{"compound": "MgTiO3", "system": "(0001) thin film, about 9 Å thick, with Si for the outermost Ti", "method": "HSE06", "calculated smallest direct gap [eV]": 5.072}
{"compound": "monoclinic SnSi2GeO8", "space_group": "C2", "method": "SevenNet-l3i5 (machine-learned potential)", "shear modulus (Hill average) [GPa]": 22.26, "Young's modulus (Hill average) [GPa]": 43.73, "highest zone-centre vibration of the computed cell [cm⁻¹]": 1045, "energy of mixing from SiGeO4 and SnSiO4 in the C2221 structure [meV/atom]": 1.729, "Poisson's ratio (Hill average)": -0.018, "longitudinal speed of sound in a polycrystal [km/s]": 3.702}
{"compound": "trigonal MgSn2Br6", "space_group": "P-31m", "method": "vdW-DF-C09", "electron effective mass [electron masses]": 0.33}
{"compound": "rhombohedral HgCdSTe (11-20)", "space_group": "R3m", "system": "4.4 Å film", "method": "r2SCAN", "ionization energy [eV]": 5.67}
{"compound": "NaSbSeTe", "space_group": "Pmn21", "method": "PBE+D3(BJ)", "remark": "doubtful: the gap is so narrow that the bands may be inverted", "electron effective mass [electron masses]": 0.10}
{"compound": "rock-salt AgCl (001)", "system": "13.6 Å film", "method": "PBEsol", "surface energy [J/m²]": 0.20}
{"compound": "fluorite-type NiSi2 (110)", "system": "13.5 Å film", "method": "revPBE", "density of states within about 0.2 eV of the Fermi level [states/eV per atom]": 0.298}
{"compound": "cubic InSb (001)", "space_group": "Pa-3", "system": "7.9 Å film", "method": "r2SCAN", "surface energy [J/m²]": 0.33}
{"compound": "orthorhombic W2MoSi6 (001)", "space_group": "C222", "system": "13.3 Å film", "method": "LDA", "remark": "doubtful: it includes the strain energy of another functional's geometry", "surface energy [J/m²]": 2.31}
{"compound": "orthorhombic PtNiSi2 (010)", "space_group": "Pmc21", "system": "5.9 Å film", "method": "r2SCAN", "remark": "doubtful: it includes the strain energy of another functional's geometry", "surface energy [J/m²]": 2.15}
{"compound": "C", "space_group": "Fmmm", "system": "sheet, 1 layer", "method": "rev-vdW-DF2", "mean distance to the nearest neighbour [Å]": 1.425, "height between the outermost atoms [Å]": 0.000, "lattice constant a [Å]": 2.468}
{"compound": "G-phase Hf6Ni16Ge7", "system": "As-for-Ge substitution (site 2 of 2), 1 in 7", "method": "PBEsol", "density of states within about 0.4 eV of the Fermi level [states/eV per atom]": 0.570}
{"compound": "WMoS4", "space_group": "Pmma", "system": "sheet, 1 layer", "method": "PBE0@PBE", "calculated band gap [eV]": 3.00, "measured": "WMoS4 (alloy, P63/mmc): band gap 2.2 eV (1 layer, 300 K, scanning tunnelling spectroscopy)"}
{"compound": "SrAl4", "space_group": "I4/mmm", "system": "(100) surface, 13.2 Å film", "method": "LDA", "remark": "doubtful: it includes the strain energy of another functional's geometry", "surface energy [J/m²]": 0.94}
{"compound": "monoclinic ZnSeO4", "space_group": "P2/c", "method": "PBEsol", "calculated band gap [eV]": 0.40}
{"compound": "hexagonal NbWMo2Se8", "space_group": "P-6m2", "system": "neutral Se vacancy defect (site 3 of 4), 36-atom cell", "method": "r²SCAN+rVV10", "density of states within about 0.4 eV of the Fermi level [states/eV per atom]": 0.268}
{"compound": "cubic BaSnO3", "space_group": "Pm-3m", "system": "Rb substituting for Ba, 1 in 7", "method": "PBEsol", "substitution energy [eV]": 4.66}
{"compound": "SnGeNBr", "system": "sheet", "method": "SevenNet-0 (machine-learned potential)", "remark": "doubtful: it relaxed to a cell whose proportions differ from the given one's by over 8%", "formation energy [eV per atom]": -0.13}
{"compound": "orthorhombic SrPb (010)", "space_group": "Cmcm", "system": "18.6 Å film", "method": "r2SCAN", "work function [eV]": 2.23}
{"compound": "rutile HfO2 (001)", "system": "8.0 Å film", "method": "LDA", "electron affinity [eV]": 2.42, "measured": "HfO2 (phase not stated): electron affinity 2.7 eV"}
{"compound": "trigonal Zn2SeTe (11-20)", "space_group": "P3m1", "system": "6.1 Å film", "method": "LDA", "mean distance to the nearest neighbour [Å]": 2.419, "distance between the film's outermost nuclei [Å]": 4.610, "shortest distance between two atoms [Å]": 2.348}
{"compound": "orthorhombic SiCO4", "space_group": "C2221", "system": "Ga-for-C substitution, 1 in 4", "method": "PET-OMat-S (machine-learned potential)", "substitution energy [eV]": -0.46}
{"compound": "HfSSe", "space_group": "C2/m", "method": "PBE+D3(BJ)", "remark": "doubtful", "electron effective mass [electron masses]": 0.43}
{"compound": "orthorhombic HfAl3", "space_group": "Fmmm", "method": "r2SCAN", "volume [Å³ per atom]": 16.8}